Crystal	Symmetry	Functional	V/N [Å^3/atom]	measured
Ga3InO6	R3	DFT (PBEsol)	10.4	-
Cu2AgNi	P3m1	DFT (PBEsol)	12.5	-
LaSiGeNbO8	I-4m2	r2SCAN+rVV10	12.3	-
cubic AlP	-	DFT (PBEsol)	20.5	-
ZrSe2	Pca2_1	DFT (PBEsol)	22.5	-
InSc2Y2N5	I4mm	DFT (PBEsol)	12.8	-
SnSiC2	P-4m2	SevenNet-0 (machine-learned potential)	13.2	-
Al4PAs2Sb	Pmm2	PBEsol+D3(BJ)	23.1	-
rhombohedral Bi	R-3m	DFT (PBEsol)	34.4	volume 34.99 Å³/atom (4 K, diffraction)
CsK3F4	Pm-3m	r2SCAN meta-GGA	21.5	-
VTaO5	P2_1/m	PET-MAD-S 1.6 (machine-learned potential)	12.9	VTaO5 (Pnma): volume 16.19 Å³/atom (diffraction)
cubic HfSrO3	Pm-3m	DFT (PBEsol)	13.7	-
CuCa2	Pnma	PET-OMat-S (machine-learned potential)	30.1	-
InSc2YN4	I-4m2	PET-OMAD-S (machine-learned potential)	12.3	-
Pd5Ti3	P4/mmm	DFT (PBE)	15.7	-
CrB-type CaSi	-	DFT (PBEsol)	23.1	volume 24.22 Å³/atom (diffraction)
Nb2AsP	Imm2	PET-MAD-S 1.6 (machine-learned potential)	16.8	-
Sn3VO8	Immm	r2SCAN meta-GGA	11.6	-
B2Te5	I4/m	r2SCAN meta-GGA	27.5	-
BaSeS3	P21/m	DFT (PBEsol)	25.9	-
PbAl2CaSi	P3m1	PET-OMAD-S (machine-learned potential)	23.6	-
Rb2N2O3SeS2	Pm	AM05	24.2	-
Pb4Cs4Br11Cl	Pm	DFT-LDA	33.9	-
wurtzite MgO	-	DFT (PBE)	12.1	MgO (Fm-3m): volume 9.33 Å³/atom (diffraction)
W2NbTaS8	Pmm2	r2SCAN+D3(BJ)	18.7	-
GeSiO4	C2	DFT (PBEsol)	16.4	-
zinc-blende InSb	-	DFT (PBEsol)	34.7	volume 33.85 Å³/atom (diffraction)
AlInP2	P3m1	DFT (PBEsol)	22.8	-
SnSiO4	Pmn2_1	SevenNet-0 (machine-learned potential)	10.2	-
β-tin Ge	-	DFT (PBEsol)	18.4	Ge (Fd-3m): volume 22.64 Å³/atom (298 K, diffraction)
In2Te3	R-3m	PBE+D3(BJ)	29.7	In2Te3 (F-43m): volume 35.18 Å³/atom (diffraction)
KAgSiO3	C2/c	r2SCAN meta-GGA	14.0	-